La2FeScSe6 [Fm-3m], on the lattice of La2FeAlSe6 / PBEsol (remark: doubtful) / net spin moment 0.1 μB per atom
TiSi (titanium monosilicide) [Cmmm, No. 65] / GW (G₀W₀@PBE) / average DOS within approximately ±0.2 eV of the Fermi level 0.531 states/eV per atom / average Fermi velocity 4.638 10⁵ m/s
YSe2 (yttrium diselenide) [P4_2/mnm, No. 136] / r2SCAN / volumetric mass density 4.391 g/cm3 / mean nearest-neighbour distance 2.807 Å / lattice constant a 6.669 Å / lattice parameter c 4.199 Å / mean Se-site bond distance (CN = 3) 2.827 Å
C6H4ClNO [P2_1, No. 4] / rVV10 / computed Eg^dir 0.553 eV
C4O2Se4 [P2_1/c, No. 14], -0.75% biaxial strain in the (010) plane / rVV10 / conduction-band effective mass 1.67 m_e
CoAl7MoW2 [Cm, No. 8] / vdW-DF2 / computed energy band gap 0.0 eV
TaTiO4 [Pnc2, No. 30] / r2SCAN (remark: doubtful: the run may have ended in a false, metastable or unconverged electronic or spin state) / average DOS within approximately ±0.4 eV of the Fermi level 0.450 states/eV per atom / degree of spin polarisation around EF 95.39 %
TeSeO4 [Ima2, No. 46], -3% biaxial strain in the (100) plane / r2SCAN / cell volume per atom 15 Å^3/atom; vs lab value: unstrained TeSeO4 (P1): volume = 15.14 Å³/atom (diffraction)
Ga4AlNAs4 [R3m, No. 160] / rMS-RPBEl / average DOS within approximately ±0.2 eV of the Fermi level 0.030 states/eV per atom
CrMo2WC4 [Imm2, No. 44], Imm2 order with 44% unlike pairs / r2SCAN / average DOS within approximately ±0.4 eV of the Fermi level 0.246 states/eV per atom / configurational energy (Amm2 ordering taken as zero) -0.157 meV atom⁻¹
Mo2Re2S3Te5 [P3m1] / r2SCAN+rVV10 / cell volume per atom 23 Å^3/atom
wurtzite zinc telluride [P6_3mc, No. 186], +1.5% biaxial strain in the (11-20) plane / PBEsol / hole effective mass (harmonic mean over directions) 0.217 m_e / E_strain 3.256 meV atom⁻¹ / average in-plane stress (σxx + σyy)/2 (tensile > 0) 1.421 GPa; vs lab value: unstrained ZnTe (zincblende, F-43m): hole mass = 0.6 m_e
Lu4AsTe3 [Cmmm, No. 65], on the lattice of Sc4AsTe3 / OFR2 / average DOS within approximately ±0.2 eV of the Fermi level 0.357 states/eV per atom
Pb7SiC4 [P3m1, No. 156], at 4 GPa / r2SCAN+rVV10 / lattice constant a 3.529 Å / lattice parameter c 24.68 Å / volumetric mass density 9.522 g/cm3 / mean nearest-neighbour distance 2.158 Å / shortest bond length from C to its first coordination sphere 1.316 Å / distance from C to its farthest first-shell neighbor 2.262 Å
Tl5Ir2 [C2/c, No. 15] / r2SCAN / cell volume per atom 24 Å^3/atom
ZnNiRhTa [I-4m2, No. 119], on the lattice of TaRhPtZn / BLYP / largest single-site spin moment (m_max) 0.000 Bohr magnetons
Ni2YB2 [Fddd, No. 70], -1% uniaxial strain along [001] / r2SCAN / average DOS within approximately ±0.2 eV of the Fermi level 0.482 states/eV per atom / E_strain 0.374 meV atom⁻¹ / uniaxial stress (tension positive) -1.206 GPa
HgRbBr3 [Pm-3m, No. 221] / optB88-vdW / min. optical phonon freq. at Γ (imag. as negative) 15.33 cm^-1
AsPO4 [I41/a], at 6 GPa / r2SCAN (remark: doubtful) / lattice parameter c 10.87 Å
C2H3P [Cmc21], at 4.5 GPa / vdW-DF-C09 (remark: without LO-TO splitting) / highest-frequency Γ mode without LO–TO splitting 2875 cm^-1
AlPt2Mn [Cmmm, No. 65], +1% biaxial strain in the (010) plane / r2SCAN (remark: not the ground state) / average DOS within approximately ±0.2 eV of the Fermi level 0.303 states/eV per atom / average Fermi velocity 6.853 10⁵ m/s / degree of spin polarisation around EF 18.20 % / largest single-site spin moment (m_max) 4.136 Bohr magnetons / orbital magnetic moment μL of the most magnetic species 0.028 Bohr magnetons / E_strain 2.047 meV atom⁻¹
RhBaO6Br [P312, No. 149] / TASK / computed Eg^dir 1.137 eV
InGaB4As6 [Cm], -3% uniaxial strain along [001] / PBEsol / cell volume per atom 17 Å^3/atom
Ni2ZrSi2 [I4/mmm, No. 139] / rVV10 / average DOS within approximately ±0.2 eV of the Fermi level 0.578 states/eV per atom
ZnLiBN2 [I-4m2, No. 119] / AM05+U / conduction-band effective mass 0.45 m_e
V2La2Si3 [C2/m, No. 12] / r2SCAN / average DOS within approximately ±0.2 eV of the Fermi level 0.829 states/eV per atom
Hf2SnSSe5 [Cm] / HSE06+D3(BJ) / computed Eg^dir 1.164 eV
LaMg2Eu [Fm-3m, No. 225] / HSE06 / net spin moment 1.9 μB per atom
Pb3SSeTe [P3m1, No. 156] / PBEsol / computed Eg^dir 0.360 eV
As4Te3 [R-3m, No. 166], on the lattice of As4Se3 / HSE12 / computed energy band gap 0.0 eV
Li2TeCl6 [P-31m, No. 162], +1.5% uniaxial strain along [1-100] / rev-vdW-DF2 / cell volume per atom 24 Å^3/atom
Mo3NbSSe7 [P3m1, No. 156], -0.8% biaxial strain in the (0001) plane / r2SCAN+rVV10 / computed energy band gap 0.0 eV